## Ga2AlP3 in P3m1, neutral Cu interstitial, 24-atom cell
GGA-PBE results
calculated largest eigenvalue gap in the neighborhood of the Fermi level: 0.894 eV
calculated HOMO-LUMO gap: 0.000 eV

## YGe2SbTe5 in P3m1, Pb substituting for Sb, 25% Pb
rVV10 results
calculated largest eigenvalue gap in the neighborhood of the Fermi level: 0.566 eV
calculated HOMO-LUMO gap: 0.000 eV

## InSbSe<sub>2</sub>Te, Sn<sub>Sb</sub> center in a sheet, 14.3% Sn doping
HSEsol results
remark: doubtful: the step to a band edge, which was taken from another method's bands, may not hold here
calculated largest eigenvalue gap in the neighborhood of the Fermi level: 0.559 eV
calculated HOMO-LUMO gap: 0.172 eV

## GaAl<sub>5</sub>As<sub>6</sub> in #8, neutral Ga<sub>Al</sub> center (site 2 of 5), supercell of 36 atoms
GGA-PBE results
calculated largest eigenvalue gap in the neighborhood of the Fermi level: 1.138 eV
calculated HOMO-LUMO gap: 1.138 eV

## AlN in #160, Pb<sub>Al</sub> center, +2.25% biaxial strain in the (111) plane, 1/16 doping
r²SCAN results
calculated largest eigenvalue gap in the neighborhood of the Fermi level: 2.298 eV
calculated HOMO-LUMO gap: 0.316 eV
measured: undoped AlN (phase not stated): band gap 6.2 eV (extrapolated to 0 K, Varshni fit)

## AlF<sub>3</sub> in #221, neutral V<sub>F</sub> center, supercell of 32 atoms
BLYP+D3(BJ) results
calculated largest eigenvalue gap in the neighborhood of the Fermi level: 4.754 eV
calculated HOMO-LUMO gap: 1.166 eV
measured: undoped AlF3 (R-3c): band gap 11.0 eV (approximate value)

## NaAsF<sub>6</sub> in #148
mBJ results
calculated largest eigenvalue gap in the neighborhood of the Fermi level: 8.360 eV
calculated HOMO-LUMO gap: 8.360 eV

## beta-Si3N4 in P63/m, neutral N vacancy (site 1 of 2), 28-atom cell
HSE results
remark: doubtful: the run may have ended in a false, metastable or unconverged electronic or spin state
calculated largest eigenvalue gap in the neighborhood of the Fermi level: 1.899 eV
calculated HOMO-LUMO gap: 0.000 eV
net spin magnetisation per cell: 0.000 Bohr magnetons
highest spin magnetic moment among all atomic sites: 0.000 Bohr magnetons
measured: undoped Si3N4 (amorphous): band gap 5.0 eV (approximate value)

## Si3H, sheet
HSE06@PBE results
calculated largest eigenvalue gap in the neighborhood of the Fermi level: 1.470 eV
calculated HOMO-LUMO gap: 1.470 eV

## CdTe in #156, neutral V<sub>Te</sub> center, supercell of 36 atoms
HSE06@PBE results
calculated largest eigenvalue gap in the neighborhood of the Fermi level: 1.771 eV
calculated HOMO-LUMO gap: 1.771 eV
measured: undoped CdTe (phase not stated): band gap 1.5 eV (bulk crystal)

## Y2Sc5InN8 in C222
GGA-PBEsol results
calculated largest eigenvalue gap in the neighborhood of the Fermi level: 0.385 eV
calculated HOMO-LUMO gap: 0.385 eV

## ordered Si<sub>2.5</sub>Ge<sub>1.5</sub>C in #5, neutral Ge<sub>Si</sub> center (site 2 of 3), supercell of 30 atoms
HSE results
calculated largest eigenvalue gap in the neighborhood of the Fermi level: 1.168 eV
calculated HOMO-LUMO gap: 1.168 eV

## NbS<sub>2</sub>Cl<sub>2</sub> in #12, neutral Li<sub>i</sub> center, supercell of 30 atoms
HSE results
calculated largest eigenvalue gap in the neighborhood of the Fermi level: 1.454 eV
highest spin magnetic moment among all atomic sites: 0.084 Bohr magnetons
measured: undoped NbS2Cl2 (C2/m): band gap 1.89 eV (single crystal, 298 K, indirect, optical absorption)

## BaZrO3 in I4/mcm
LAK results
calculated largest eigenvalue gap in the neighborhood of the Fermi level: 3.794 eV
calculated HOMO-LUMO gap: 3.794 eV
measured: BaZrO3 (Pm-3m): band gap 5.02 eV (powder, diffuse reflectance)

## GaB<sub>2</sub>As<sub>3</sub> in #8
GGA-PBEsol results
calculated largest eigenvalue gap in the neighborhood of the Fermi level: 0.502 eV
calculated HOMO-LUMO gap: 0.502 eV

## Mg6S4TeSe in P3
PBE+D3 results
calculated largest eigenvalue gap in the neighborhood of the Fermi level: 2.740 eV
calculated HOMO-LUMO gap: 2.740 eV

## BiTeI, Si<sub>Bi</sub> center in a sheet, +0.75% in-plane biaxial strain, 8.33% Si doping
HSE results
remark: doubtful
calculated largest eigenvalue gap in the neighborhood of the Fermi level: 0.916 eV

## In2GaAlO6 in P-6m2, Sn substituting for In, 1 in 6
GGA-PBE results
calculated largest eigenvalue gap in the neighborhood of the Fermi level: 1.602 eV
calculated HOMO-LUMO gap: 0.000 eV

## BeCdSi<sub>2</sub>P<sub>4</sub> in #82, neutral V<sub>Cd</sub> center, supercell of 32 atoms
r²SCAN results
remark: doubtful: the moment doesn't fit the electron count, so bands are partly filled on this k-mesh
calculated largest eigenvalue gap in the neighborhood of the Fermi level: 1.027 eV
calculated HOMO-LUMO gap: 0.000 eV

## kesterite-type Cu<sub>2</sub>ZnSnS<sub>4</sub>
GGA-PBEsol results
calculated largest eigenvalue gap in the neighborhood of the Fermi level: 0.216 eV
calculated HOMO-LUMO gap: 0.145 eV

## delafossite CuInO<sub>2</sub>, Hg<sub>In</sub> center, 1/7 substitution
GGA-PBE results
calculated largest eigenvalue gap in the neighborhood of the Fermi level: 0.382 eV
calculated HOMO-LUMO gap: 0.000 eV

## K3B2Ta3O12 in P-62m, substitutional Zn impurity at the B site, 1 in 4
PBEsol+U results
calculated largest eigenvalue gap in the neighborhood of the Fermi level: 2.841 eV
calculated HOMO-LUMO gap: 0.000 eV
measured: undoped K3B2Ta3O12 (tungsten bronze, P-62m): band gap 4.0 eV

## ordered CdSe<sub>0.8</sub>Te<sub>0.2</sub> in #8, neutral V<sub>Se</sub> center (site 1 of 4), supercell of 30 atoms
HSE results
calculated largest eigenvalue gap in the neighborhood of the Fermi level: 1.202 eV
calculated HOMO-LUMO gap: 1.202 eV
measured: CdSe0.8Te0.2 (alloy, P63mc): band gap 1.56 eV (film, optical absorption)

## SiGe<sub>5</sub>C<sub>6</sub> in #157
DFT-LDA results
calculated largest eigenvalue gap in the neighborhood of the Fermi level: 2.313 eV
calculated HOMO-LUMO gap: 2.313 eV

## CuGaW2O8 in P2, neutral Cu-on-W antisite (6-fold site), 24-atom cell
HSE results
remark: doubtful
calculated largest eigenvalue gap in the neighborhood of the Fermi level: 1.134 eV

## triclinic CaGe<sub>2</sub>O<sub>5</sub>, neutral V<sub>O</sub> center (site 2 of 5), supercell of 32 atoms
DFT-LDA results
calculated largest eigenvalue gap in the neighborhood of the Fermi level: 1.915 eV
calculated HOMO-LUMO gap: 1.915 eV

## ordered AlSe<sub>0.5</sub>S<sub>0.5</sub> in #187
PBE+D3(BJ) results
calculated largest eigenvalue gap in the neighborhood of the Fermi level: 1.212 eV
calculated HOMO-LUMO gap: 1.212 eV

## Al<sub>3</sub>NO<sub>3</sub> in #166
HSE06@PBE results
calculated largest eigenvalue gap in the neighborhood of the Fermi level: 5.606 eV
calculated HOMO-LUMO gap: 5.606 eV

## InAlO3 in R32, Cl substituting for O (next to 2 Al and 2 In), 1 in 24
GGA-PBEsol results
calculated largest eigenvalue gap in the neighborhood of the Fermi level: 2.154 eV
calculated HOMO-LUMO gap: 0.000 eV

## ScInSi2O7 in C2, neutral O vacancy (site 3 of 4), 33-atom cell
HSE06+D3(BJ) results
calculated largest eigenvalue gap in the neighborhood of the Fermi level: 4.473 eV
calculated HOMO-LUMO gap: 4.473 eV

## Zr<sub>3</sub>SiO<sub>8</sub> in #215
HSE06@PBE results
calculated largest eigenvalue gap in the neighborhood of the Fermi level: 5.912 eV
calculated HOMO-LUMO gap: 5.912 eV

## Cd<sub>3</sub>TeO<sub>6</sub> in #14
HSE06@PBE results
calculated largest eigenvalue gap in the neighborhood of the Fermi level: 2.220 eV
calculated HOMO-LUMO gap: 2.220 eV